Simulation summary

Crystal, Symmetry, System, Functional, Result, experiment
monoclinic V10CuAu intermetallic, "C2/m, No. 12", under +3% shear between [010] and [100], WC, calculated band gap 0.00 eV, -
tetragonal VRu8 intermetallic, "I4/mmm, No. 139", -, PBEsol, average volume per atom 13.4 A^3/atom, -
monoclinic C2H6Cd, "P21/c, No. 14", at 4 GPa, r2SCAN+D3(BJ), average volume per atom 8.1 A^3/atom, "C2H6Cd (P21/c) at ambient pressure: volume = 11.16 Å³/atom (150 K, diffraction)"
tetragonal Re4Fe2PtNi3 intermetallic, "P4mm, No. 99", -, MACE-MPA-0 (machine-learned potential), softest optical mode frequency at q = 0 (negative if unstable) 63.69 cm⁻¹, -
Mn6Al2O, P-3m1, -, PBEsol, net spin moment 1.02 μB/atom, -
bismuthinite (Bi2S3), "Pnma, No. 62", -, r2SCAN+D3(BJ), distance from Bi to its farthest first-shell neighbor 3.407 Å, -
trigonal magnesium cadmium zinc oxide MgCdZn4O6, "P3, No. 143", -, LMBJ, orientationally averaged effective hole mass (harmonic average) 1.228 mₑ, -
tetragonal La3Mg4Lu intermetallic, "P4/mmm, No. 123", -, PBEsol, density 5.018 g/cc; mean NN distance 3.310 Å; length of lattice vector a 3.831 Å; Lu-site bond length averaged over the 8 nearest neighbours 3.208 Å, -